First-principles data

Ba6Pt5O15 (R32) was studied in DFT (PBEsol), where its volume equals 15 Å³/atom. Cs3TiF6 (I4/mmm) was studied in DFT (PBEsol), where its volume equals 22 Å³/atom. Within optPBE-vdW, AlCu3Y2 (R-3m) is found to have a volume of 18 Å³/atom. GeLaMn (P4/nmm) (ε_[001] = +2%, uniaxial) was studied in DFT-LDA, where its volume equals 20 Å³/atom. Within DFT (PBEsol), TlSe-type In0.5Ga0.5Se (P = 0.5 GPa) is found to have a volume of 24 Å³/atom. Within DFT-LDA, CoSiW (F-43m) is found to have a volume of 14 Å³/atom. C10H4F3NO2S (P21/c) (P = 6 GPa) was studied in PET-OMat-S+D3(BJ) (machine-learned potential), where its volume equals 9 Å³/atom. Experiment gives C10H4F3NO2S (P21/c) at ambient pressure a volume of 11.35 Å³/atom (120 K, diffraction). MgMn2O3 (C2/m) was studied in DFT (PBEsol), where its volume equals 10 Å³/atom. Within MACE-MPA-0 (machine-learned potential), AuIn3N4Sr4 (I4mm) ((001) in-plane biaxial strain of -0.75%) is found to have a volume of 20 Å³/atom. Within SevenNet-0 (machine-learned potential), Bi4Ge3 (P-43m) (P = 2 GPa) is found to have a volume of 32 Å³/atom. Within DFT (PBEsol), sodium indate (NaInO2) (I-42d) is found to have a volume of 16 Å³/atom. La4PtS2Se (Cmmm) was studied in DFT (PBEsol), where its volume equals 26 Å³/atom.